Calculated properties

PBEsol gives LaCuAl2Ga (space group I4mm) (under biaxial strain of +3% in the (001) plane) a frequency of the lowest Γ-point optical mode (negative values denote imaginary frequencies) of 95.31 cm-1.

HSE06 predicts that Sc2SbS (space group P-6m2) (remark: doubtful: it includes the strain energy of another functional's geometry) has a ΔE_f of -1.5 eV/atom.

r²SCAN predicts that Ni3Al (trinickel aluminide) (space group Fm-3m) has a frequency of the lowest Γ-point optical mode (negative values denote imaginary frequencies) of 193.3 cm-1.

r²SCAN+SOC predicts that CaGaSi (space group Pmmm) has a computed E_gap of 0.0 eV. Measurements on CaGaSi (phase not stated) find a band gap of 0 eV (a metal, no gap).

PBEsol predicts that Cd4SeS2Te (space group Pm) has a directionally averaged hole effective mass (harmonic mean) of 0.205 m0, a modulus of rigidity (Hill average) of 15.33 GPa, a Young's modulus (Voigt–Reuss–Hill average) of 41.90 GPa, a highest Gamma-point phonon wavenumber of the calculated cell of 270.2 cm-1, a mixing energy relative to Cd4Se3Te and Cd4S3Te in the Pm structure of -2.615 meV atom⁻¹ and a ν_H of 0.367.

PBEsol predicts that Mo3W5 (space group C2) has a frequency of the lowest Γ-point optical mode (negative values denote imaginary frequencies) of 120.6 cm-1, a dimensionless electron–phonon coupling λ_el-ph of 0.315 and an electronic mean free path ℓ at room temperature of 15.60 nm.

HSE06 predicts that LiYAg2P2 (space group P-3m1) has a computed direct band gap of 1.452 eV.

PBEsol gives Na2SrSnBr6 (space group R3) a modulus of rigidity (Hill average) of 6.30 GPa, a Young's modulus (Voigt–Reuss–Hill average) of 17.07 GPa, an elastic modulus C11 of 27.72 GPa, an elastic modulus C12 of 16.68 GPa and an elastic modulus C13 of 16.17 GPa.

PET-OMAD-S+D3(BJ) (machine-learned potential) predicts that LiBa4CuC2O10 (space group I-42m) has a frequency of the lowest Γ-point optical mode (negative values denote imaginary frequencies) of 70.57 cm-1.

r²SCAN gives CaCdOSe (space group P63mc) an a-axis lattice constant of 3.935 Å, a unit-cell edge length c of 12.53 Å, a D_calc of 4.893 g/cm³ and an average nearest-neighbour interatomic distance of 2.311 Å.

OFR2 gives Sc2AsSe (space group Pmmn) (remark: doubtful: it includes the strain energy of another functional's geometry) a ΔE_f of -1.7 eV/atom.

MS-B86bl predicts that Ga4AlP2Sb3 (space group Cm) has a volume per atom of 26 Å^3/atom.

AFQMC gives CsCuC2 (space group P4/mmm) a cohesive energy E_c of 4.664 eV/atom.

HSE06+D3 gives XeF2 (xenon difluoride) (space group I4/mmm) a volume per atom of 23 Å^3/atom.

optB88-vdW predicts that GaAlSb2 (space group R3m) has a computed E_gap of 0.2 eV.

LDA predicts that LaGaSe2 (space group P21) (+1% biaxial strain in the (001) plane) has a volume per atom of 24 Å^3/atom.

r²SCAN gives Y2AuCu (space group Amm2) a ΔE_f of -0.6 eV/atom.

SevenNet-l3i5 (machine-learned potential) gives Mg2Ni (space group I4/mcm) (remark: without LO-TO splitting) a highest-frequency Γ mode without LO–TO splitting of 271 cm-1.

r²SCAN-L predicts that YCuAu4 (space group R3m) (remark: doubtful: it includes the strain energy of another functional's geometry) has a ΔE_f of -0.4 eV/atom.

evGW0@r²SCAN predicts that In2PAs (space group P21/m) has a computed E_gap of 0.7 eV.

LDA gives Ta4Cu2Ni (space group Cmmm) a D(E) averaged from about 0.4 eV below to about 0.4 eV above E_F of 0.867 states/eV per atom and a mixing energy relative to Ta4Cu3 and Ta4Ni3 in the P6/mmm structure of 15.10 meV atom⁻¹.

GW (G0W0 from r²SCAN) gives SnBr2 (space group C2/m) a computed E_gap of 2.9 eV. When SnBr2 (Pnma) is measured, the band gap is 3.5 eV (single crystal, 300 K, optical absorption).

r²SCAN predicts that ScO2 (scandium dioxide) (space group P-1) has a distance from Sc to its farthest first-shell neighbor of 2.324 Å.

PET-MAD-S 1.6+D3(BJ) (machine-learned potential) predicts that KMg4P3 (space group P4/mmm) has a volume per atom of 23 Å^3/atom.

vdW-DF2 predicts that InVO4 (indium vanadate) (space group F-43m) (keeping the InTaO4 lattice) (remark: without LO-TO splitting) has a highest-frequency Γ mode without LO–TO splitting of 802 cm-1. In experiments on unstrained InVO4 (Cmcm), the highest zone-centre phonon is 918 cm⁻¹ (Raman).

PBEsol predicts that Y3PBi2 (space group P-3m1) has a ΔE_f of -1.2 eV/atom.

HSE06 predicts that RbCuO (space group Cmcm) has a computed E_gap of 2.4 eV.

PET-MAD-S 1.6 (machine-learned potential) gives Hf2NbN3 (space group Immm) a volume per atom of 11 Å^3/atom.

r²SCAN+rVV10 gives FeF4 (space group Cmmm) (remark: not the ground state) a highest Gamma-point phonon wavenumber of the calculated cell of 794.5 cm-1.

r²SCAN gives Sr2SnO4 (strontium orthostannate) (space group P21/m) a computed E_gap of 3.1 eV. Experiment gives Sr2SnO4 (Cmce) an optical gap of 4.6 eV (roughly, at an unstated temperature, by optical absorption).

HSEsol predicts that VCr2 (space group Fd-3m) has a D(E) averaged from about 0.2 eV below to about 0.2 eV above E_F of 0.706 states/eV per atom.

optB88-vdW gives CrIr3 (space group Pm-3m) a computed E_gap of 0.0 eV.